Compound  Space group  System  Theory  Remark  Result  expt.
Cd4 S1 Se3  No. 215  -  DFT-PBE  -  density 5.168 g/cm³; mean distance to the nearest neighbour 2.625 Å; lattice constant a 6.135 Å; mean distance from Se to its 4 nearest neighbours 2.679 Å; mean distance from S to its 4 nearest neighbours 2.593 Å  -
SiC  P63/mmc  -  DFT-PBE  -  lattice constant a 2.872 Å; lattice constant c 4.755 Å  -
PbSO3  P21/m  -  DFT-PBEsol  -  volume 14.5 Å³/atom  volume 14.77 Å³/atom (diffraction)
MgO  -  (110) film, about 8 Å thick, with Cd for the outermost Mg  DFT (LDA)  -  electron affinity 4.77 eV  -
Ga2 S1 Se1  No. 187  -  PBE+D3(BJ)  -  lattice constant a 3.697 Å; lattice constant c 15.62 Å  -
C3 Ta1 W2 (11-20)  No. 187  4.4 Å thin film  DFT-PBEsol  -  work function 4.44 eV  -
HfTiV2O8  C222  -  rSCAN  doubtful: it includes the strain energy of another functional's geometry  formation energy -3.07 eV/atom  -
Pt2 S1 Se3  No. 156  Br_{Se} center (site 1 of 3), substitution level 1/12  optB88-vdW  doubtful: it includes the strain energy of another functional's geometry  substitution energy -0.01 eV  -
corundum-type diindium trioxide  -  Sn_{In} center, substitution level 1/16  optB86b-vdW  -  calculated widest gap near the Fermi level 1.025 eV; calculated gap between filled and empty levels 0.000 eV  undoped In2O3 (corundum type, R-3c): band gap 3.0 eV (approximate)
HfZrO4  P21  -  DFT-PBEsol  -  mean distance from Zr to its 7 nearest neighbours 2.151 Å  -
As1 In3 Sb2 (010)  No. 44  13.8 Å thin film  MACE-MPA-0 (machine-learned potential)  -  surface energy 0.38 J/m2  -
B3 N1 P2  No. 36  -  r2SCAN+D4  -  formation energy -0.48 eV/atom  -
As1 Li1 Se2  No. 12  Se_{As}⁰ center, 32-atom cell, μi = μi(pure element)  DFT-PBE  doubtful: it includes the strain energy of another functional's geometry  formation energy 0.77 eV  -
LaIrP  I41md  (110) surface, 8.7 Å film  DFT-PBEsol  -  density of states within about 0.2 eV of the Fermi level 0.526 states/eV per atom  -
LuBiV2O8  I-4  -  HSEsol  doubtful: it includes the strain energy of another functional's geometry  energy of mixing from BiVO4 and LuVO4 in the I41/a structure 7.124 meV/atom  -
hexagonal barium metatitanate  -  Ni_{Ti} center (site 2 of 2), substitution level 1/6  DFT-PBE  -  lattice constant a 5.737 Å; lattice constant c 13.95 Å; mean distance from the doped site to its 6 nearest neighbours 1.962 Å; change in volume per atom -1.571 %  -
β-Si3N4  P63/m  Se substituting for N (site 2 of 2), 1 in 16  DFT-PBE  -  substitution energy 6.73 eV  -
C1 Ge1 Si2  No. 26  -  DFT-r2SCAN  -  density of states within about 0.2 eV of the Fermi level 0.067 states/eV per atom  -
K1 Na3 Te2  No. 115  -  DFT-PBE  -  mean electronic relative permittivity 4.135; long-wavelength refractive index (mean over directions) 2.033  -
Al1 Ga1 O3  No. 8  Ti_{Ga} center (4-fold site), substitution level 1/6  DFT-PBE  -  net spin moment of the cell 0.959 μB; largest spin moment on one atom 0.963 μB  -
η-AuSn4  Ccce  (110) surface, 5.8 Å film  DFT-PBEsol  -  work function 4.27 eV  -
Co1 Rh1 (11-20)  No. 166  5.2 Å thin film  DFT-PBE  -  density of states within about 0.2 eV of the Fermi level 1.370 states/eV per atom; spin polarisation near the Fermi level -26.96 %; largest spin moment on one atom 1.998 μB  -
C2 N3 Ti5  No. 12  O_{C} center, substitution level 1/6  WC  -  density of states within about 0.4 eV of the Fermi level 0.345 states/eV per atom  -
InAlO3  R-3c  -  MACE-MPA-0 (machine-learned potential)  -  shear modulus (Hill average) 49.70 GPa; Young's modulus (Hill average) 136.2 GPa; elastic constant C11 288.1 GPa; elastic constant C12 233.4 GPa; elastic constant C13 80.19 GPa; elastic constant C33 262.4 GPa  -
Mo1 Se3 Te1 W1  No. 156  -  DFT-HSE06  -  calculated widest gap near the Fermi level 1.185 eV; calculated gap between filled and empty levels 1.185 eV  -
elemental silicon-I  -  -  optB86b-vdW  -  shear modulus (Hill average) 61.67 GPa; Young's modulus (Hill average) 150.9 GPa; elastic constant C11 153.7 GPa; elastic constant C12 59.78 GPa; elastic constant C44 74.01 GPa; Poisson's ratio (Hill average) 0.224  shear modulus 65 GPa (single crystal, approximate), Young's modulus 160 GPa (roughly), C11 165.7 GPa (cubic, single crystal), C12 64 GPa (cubic, single crystal, 298 K, adiabatic), C44 79.2 GPa (cubic, single crystal, 298 K), Poisson's ratio 0.279
Mo1 S1 Te1  No. 164  Mo_{Te}⁰ center, biaxially strained by +3% in the (0001) plane (ordered-cell indices), supercell of 24 atoms  rev-vdW-DF2  doubtful  net spin moment of the cell 2.001 μB  -
As1 Bi1 Mn2 (11-20)  No. 187  3.8 Å thin film  DFT-PBEsol  -  density of states within about 0.2 eV of the Fermi level 0.760 states/eV per atom; spin polarisation near the Fermi level -9.41 %; largest spin moment on one atom 3.029 μB  -
Na2Te  Fm-3m  (110) surface, 7.8 Å film  HSE06@PBE  -  calculated smallest direct gap 2.733 eV  -
zinc monosulfide (ZnS)  No. 8  Va_{Zn}⁰ center (site 3 of 5), 30-atom host supercell  DFT-PBE  doubtful  net spin moment of the cell 0.247 μB; largest spin moment on one atom 0.044 μB  -
HFeSe2  Pnma  (100) surface, 17.9 Å film  DFT-PBE  doubtful: it includes the strain energy of another functional's geometry  surface energy 0.36 J/m2  -
C2 Cr1 Ti1 (11-20)  No. 166  5.9 Å thin film  MACE-MPA-0 (machine-learned potential)  -  surface energy 2.76 J/m2  -